Computed values

r2SCAN+rVV10 predicts that monoclinic NbRuWTe6 [P21, monoclinic] has an E_f of -0.31 eV/atom.
r²SCAN gives orthorhombic Y4B3 [Pmm2, orthorhombic] a ρ_calc of 4.58 g/cm^3, an energy relative to the most stable decomposition products of 30 meV per atom, an E_coh of 5.38 eV/atom and a total DOS at the Fermi energy of 0.49 per eV per atom.
r2SCAN+rVV10 gives tetragonal YTe2 [P4/nmm, tetragonal] a magnetic moment of 0.00 Bohr magnetons per atom.
r2SCAN+rVV10 predicts that tetragonal BaMn2Sb2 [I4/mmm, tetragonal] has an E_f of -0.74 eV/atom.
r²SCAN predicts that tetragonal Fe2GaAl [I4/mmm, tetragonal] has an E_f of -0.13 eV/atom.
r²SCAN gives cubic CoPd3Cu4 [Im-3m, cubic] a computed bandgap of 0.00 eV.
r²SCAN predicts that tetragonal Ba2TiO4 [I4/mmm, tetragonal] has a r2SCAN electronic dielectric constant of 4.75.
r2SCAN+rVV10 gives tetragonal CrZn3P4 [I-42m, tetragonal] a ρ_calc of 4.02 g/cm^3, an energy relative to the most stable decomposition products of 324 meV per atom, an E_coh of 2.90 eV/atom and a total DOS at the Fermi energy of 0.35 per eV per atom.
r2SCAN+rVV10 gives trigonal Na2TeI6 [P312, trigonal] an incompressibility of 8 GPa.
r2SCAN+rVV10 predicts that PtCu2P2 [P-1] has a magnetic moment of 0.00 Bohr magnetons per atom.
r²SCAN predicts that monoclinic BeSn2N2 [Pm, monoclinic] has a magnetic moment of 0.00 Bohr magnetons per atom.
r²SCAN gives monoclinic Mg3Be2(CN2)5 [C2/m, monoclinic] a cell volume per atom of 11.7 Å^3/atom.
r2SCAN+U predicts that monoclinic Co4VO6(PO4) [C2, monoclinic] has a cell volume per atom of 11.3 Å^3/atom.
r2SCAN+U predicts that tetragonal Cr(BF4)F2 [P-42m, tetragonal] has a largest site-resolved magnetic moment of 2.42 μB, a magnetisation μ0M of 0.00 T and an energetic preference for ferromagnetism over the lowest-lying alternative ordering of -43 meV per magnetic atom.
HSE predicts that rhombohedral LiLaCdTeO6 [R3, rhombohedral] has a computed bandgap of 4.26 eV.
HSE predicts that CuTaO3 [C2/m] has a computed smallest valence-to-conduction band separation at the same k-point of 2.93 eV. In experiments on CuTaO3 (R-3c), the band gap is 2.23 eV (powder, diffuse reflectance).